* rhombohedral Ag3Rb3As2 [R-3m]: PET-OMat-S (machine-learned potential) elastic stiffness coefficient c44 8.30 GPa, Hill-averaged Poisson ratio 0.345, longitudinal sound speed in the polycrystalline material 2.387 km s⁻¹, transverse sound velocity v_t of the polycrystalline aggregate 1.162 km s⁻¹, θ_D from elastic constants 122.8 K
* monoclinic V2LaO6 [C2/m]: DFT (PBEsol) lattice constant a 10.73 angstrom, lattice parameter b 3.807 angstrom, lattice parameter c 6.889 angstrom, ρ 4.116 g/cm^3, mean nearest-neighbour (NN) spacing 1.811 angstrom, lattice angle β of the conventional cell 105.0 degrees
* rhombohedral Cd2BO3F [R-3c]: B3LYP bulk modulus K 66 GPa
* tetragonal NbZr2HfS8 [I4/mmm]: AM05 electronic density of states near the Fermi level (within about 0.4 eV) 0.573 states/eV per atom
* tetragonal Zr2Pr2O5S2 [I4/mmm], +1.5% biaxial strain in the (001) plane: DFT (PBEsol) lattice constant a 4.022 angstrom, lattice parameter c 23.54 angstrom, ρ 5.305 g/cm^3, mean nearest-neighbour (NN) spacing 2.274 angstrom, shortest O–neighbor distance in the first coordination shell 1.953 angstrom, longest O bond length in the first coordination shell 2.083 angstrom
* trigonal disodium hexafluorotitanate [P-31m]: HSE06+BSE binding energy of the first direct exciton 3.894 eV, lowest bright exciton energy 4.028 eV, n(589 nm) with excitonic effects 1.593; vs lab value: Na2TiF6 (P321): refractive index 1.419 (at 589 nm, middle principal value)
* orthorhombic PtNi2Co2Fe [Amm2], Amm2 order with 50% unlike pairs: PET-OMat-S (machine-learned potential) relative energy vs. Cm ordering 8.436 meV/atom
* trigonal Ta2Ag2MgBaO8 [P-3]: SevenNet-0 (machine-learned potential) volume per atom 15.3 Å3/atom
* tetragonal calcium squarate [I41/amd], +1.6% uniaxial strain along [100]: HSE06 hybrid DFT lattice parameter c 10.22 angstrom, ρ 2.026 g/cm^3, mean nearest-neighbour (NN) spacing 1.367 angstrom, shortest C–neighbor distance in the first coordination shell 1.203 angstrom, longest C bond length in the first coordination shell 1.256 angstrom, mean transverse strain ε_trans -0.194 %; vs lab value: unstrained CaC4O4 (SrADC type, tetragonal, I41/amd): a = 6.878, c = 10.201 Å (300 K, X-ray diffraction)
* rock-salt ScP [Fm-3m]: TPSS (remark: doubtful: it includes the strain energy of another functional's geometry) ΔE relative to the NiAs-type structure -116.4 meV/atom
* rhombohedral TaBi2NaO6 [R3], R3 order with 29% unlike pairs: r2SCAN meta-GGA volume per atom 14.3 Å3/atom
* rhombohedral NiGeO3 [R-3], R-3 order with 62% unlike pairs: DFT (PBEsol) (remark: not the ground state) net magnetic moment μ 0.40 μB/atom
* orthorhombic Ni5Mn [Cmmm]: DFT (PBEsol) volume per atom 10.7 Å3/atom
* In5N2Sb3 [Imm2], at 2 GPa: PET-OMat-S (machine-learned potential) volume per atom 23.4 Å3/atom
* CrIr3 [Pm-3m], -0.75% uniaxial strain along [111]: HSE06 hybrid DFT net magnetic moment μ 0.38 μB/atom
* tetragonal NbRuBa2O6 [I4/mmm]: r2SCAN meta-GGA volume per atom 13.3 Å3/atom
* orthorhombic GaRbTe2 [Ama2]: WC orientationally averaged effective hole mass (harmonic average) 0.959 m0
* tetragonal Cu3Co3Fe2 [P-4m2], -1% uniaxial strain along [110]: DFT (PBEsol) volume per atom 10.9 Å3/atom
* Ti8Fe2InGa5 [I4/mmm]: r2SCAN meta-GGA electronic density of states near the Fermi level (within about 0.4 eV) 0.688 states/eV per atom
* ZrPd2Co [P4/mmm]: MACE-MPA-0 (machine-learned potential) enthalpy of formation -0.51 eV atom⁻¹
* tetragonal dichromium carbide [I4/mcm]: MACE-MPA-0 (machine-learned potential) volume per atom 8.7 Å3/atom
* monoclinic PbGeAs2O8 [C2/m]: DFT (PBEsol) θ_D from elastic constants 382.7 K
* tetragonal AuLa2LiO2S2 [P-4m2]: evGW0@r2SCAN calculated minimum direct band gap 2.793 eV
* orthorhombic RbCNS [Pbcm], on the lattice of KCNS: DFT-LDA calculated energy gap 3.57 eV